First-principles data

Compound & Symmetry & Case & Theory & Remark & Result & experimental value \\
\hline
AuCo2Hf2 & P4/mbm & (100) face, 3.5 Å film & LDA & - & work function 3.84 eV & - \\
Hf2Se3Te & Pm & chlorine dopant on a selenium site (site 2 of 3), 1 in 12 & HSE06+D3(BJ) & doubtful: it includes the strain energy of another functional's geometry & substitutional energy -0.19 eV & - \\
Cd2SSe3Sn & P1 & - & PET-OMAD-S (machine-learned potential) & - & incompressibility 29 GPa & - \\
KNa2Sb & - & (110)-oriented slab, about 8 Å thick & LDA & - & CBM depth below vacuum 3.37 eV & - \\
Al2Ga3In2N7 & Cm & silicon dopant on a gallium site (site 3 of 3), 11.1% Si & TASK & - & calculated largest spacing between adjacent energy levels near the Fermi level 2.072 eV; calculated gap between the highest occupied and lowest unoccupied levels 0.000 eV & - \\
α-NiMoO4 & C2/m & Zr substituting for Mo (site 2 of 2), 1 in 4 & BEEF-vdW & doubtful: it includes the strain energy of another functional's geometry & substitutional energy -0.89 eV & - \\
Nb4Ta3 & I4/mmm & zirconium dopant on a tantalum site (site 1 of 2), 1 in 15 & r²SCAN+SOC & doubtful: it includes the strain energy of another functional's geometry & substitutional energy 0.40 eV & - \\
Pt3Cu2 & R-3m & - & LDA & doubtful: it includes the strain energy of another functional's geometry & E_form -0.08 eV atom⁻¹ & - \\
Co3ScTi2 & P4/mmm & (101) face, 11.3 Å film & r²SCAN+rVV10 & doubtful: it includes the strain energy of another functional's geometry & surface energy σ 2.72 J/m2 & - \\
Ga2Mn & P4/mmm & molybdenum dopant on a manganese site, 25% Mo & AM05 & - & density of states N(E) averaged over approximately E_F ± 0.4 eV 0.559 states/eV per atom; spin polarisation near the Fermi level 2.38 %; net μ_spin per cell 5.261 Bohr magnetons; highest spin moment of any atom 2.598 Bohr magnetons & - \\
AgPtSc & P4/nmm & (001) face, 8.7 Å film & PBEsol & - & surface energy σ 1.61 J/m2 & - \\
CrB-type ScSi & - & - & r²SCAN+SOC & - & density of states N(E) averaged over approximately E_F ± 0.4 eV 0.487 states/eV per atom & - \\
ZrCd3 & Pm-3m & (111) surface, 12.5 Å film & PBEsol & - & surface energy σ 1.25 J/m2 & - \\
rhombohedral perovskite LaNiO3 & - & tellurium dopant on a nickel site, 7.14% Te & HSE06 & - & density of states N(E) averaged over approximately E_F ± 0.4 eV 0.064 states/eV per atom; spin polarisation near the Fermi level 100 %; net μ_spin per cell 16 Bohr magnetons; highest spin moment of any atom 1.598 Bohr magnetons & - \\
Ca2SnTe3 & P-3m1 & (10-10) surface, 11.6 Å film & PBEsol & - & CBM depth below vacuum 2.85 eV & - \\
Al2BiO8Sb & Cmmm & (100) face, 9.6 Å film & r²SCAN & - & work function 7.05 eV & - \\
CdO4Se & Pmn2_1 & (100) face, 9.9 Å film & PBEsol & - & calculated E_g 2.12 eV & - \\
Pt2FeNi2Si2 & C2/m & - & r²SCAN & - & incompressibility 204 GPa & - \\
GeNi2 & P6_3/mmc & palladium dopant on a nickel site (11-fold site), 1 in 24 & r²SCAN+rVV10 & doubtful: it includes the strain energy of another functional's geometry & substitutional energy 0.31 eV & - \\
GaGeMn2 & I4mm & (100) face, 6.8 Å film & PBEsol & doubtful & mean nearest-neighbour (NN) spacing 2.404 Å; separation of the film's two opposite outermost atomic planes 5.613 Å; shortest interatomic distance 2.313 Å & - \\
HoVO4 & I41/a & (001) surface, 5.5 Å film & r²SCAN & - & surface energy σ 0.34 J/m2 & - \\
InPdTiZr & P4mm & (110) face, 8.5 Å film & r²SCAN & - & work function 4.01 eV & - \\
C2MoTa & P3 & - & r²SCAN & - & cell parameter a 5.258 Å; unit-cell parameter c 5.843 Å & - \\
SbSI & C2/m & neutral Sb interstitial, 36-atom cell & HSE06+D3(BJ) & - & calculated largest spacing between adjacent energy levels near the Fermi level 0.983 eV; calculated gap between the highest occupied and lowest unoccupied levels 0.000 eV & undoped SbSI (Pnma): band gap 1.9 eV (powder, room-temperature diffuse reflectance) \\
FeGe2Y & R-3m & (11-20) face, 6.0 Å film & r²SCAN & not the ground state & net magnetization 0.68 μB per atom & - \\
3R-AgInO2 & - & (10-10) face, 3.8 Å film & r²SCAN & - & surface energy σ 1.50 J/m2 & - \\
Al4Ni3Rh & P4/mmm & (110) face, 10.2 Å film & r²SCAN & - & mean nearest-neighbour (NN) spacing 2.455 Å; separation of the film's two opposite outermost atomic planes 8.417 Å; shortest interatomic distance 2.384 Å & - \\
CoRhF6 & R-3 & (11-20) surface, 9.9 Å film & PBEsol & - & density of states N(E) averaged over approximately E_F ± 0.2 eV 0.590 states/eV per atom; spin polarisation near the Fermi level -93.87 %; highest spin moment of any atom 2.759 Bohr magnetons & - \\
LiNbO3-type MgTiO3 & R3c & (11-20) surface, 10.1 Å film & LDA+U & - & IP 7.03 eV & - \\
Pb2CdSn3S6 & P-1 & - & HSE06 & - & calculated largest spacing between adjacent energy levels near the Fermi level 0.890 eV; calculated gap between the highest occupied and lowest unoccupied levels 0.890 eV & - \\
Pb6S2SeTe3 & C2 & - & LDA & - & calculated largest spacing between adjacent energy levels near the Fermi level 0.398 eV; calculated gap between the highest occupied and lowest unoccupied levels 0.398 eV & - \\
AgPt3 & R-3m & (11-20) face, 8.3 Å film & r²SCAN+SOC & doubtful: it includes the strain energy of another functional's geometry & surface energy σ 1.93 J/m2 & - \\